Computed values

ordered In0.75Ga0.25P [R3m]; PBEsol; computed widest gap near the Fermi level 0.489 eV; computed gap between filled and empty levels 0.489 eV; vs measured: In0.75Ga0.25P (P63mc): band gap = 1.6 eV (nanostructure, 10 K, photoluminescence assigned to band-to-band emission)